Calculated properties

Within DFT-LDA, TiSSe (#156) is found to have a volume of 18.8 Å³/atom.

SrBiS2F (#129) was studied in r²SCAN+D3(BJ), where its volume equals 22.6 Å³/atom. In experiments on SrBiS2F (P4/nmm), the volume is 22.98 Å³/atom (300 K, diffraction).

WMo2 (#139) was studied in PET-OMAD-S (machine-learned potential), where its volume equals 15.5 Å³/atom.

Ca3CoTiO6 (#167) was studied in DFT (PBEsol), where its volume equals 11.7 Å³/atom.

Within WC, Mg3SnSe4 (#221) is found to have a volume of 22.7 Å³/atom.

HfSnSi2O8 (#44) was studied in DFT (PBEsol), where its volume equals 10.1 Å³/atom.

Within r2SCAN meta-GGA, ordered PbMo0.5W0.5O4 (#82) is found to have a volume of 15.0 Å³/atom.

Within PBE+D3(BJ), coccinite (HgI2) is found to have a volume of 40.4 Å³/atom. Experimentally, it has a volume of 39.46 Å³/atom (diffraction).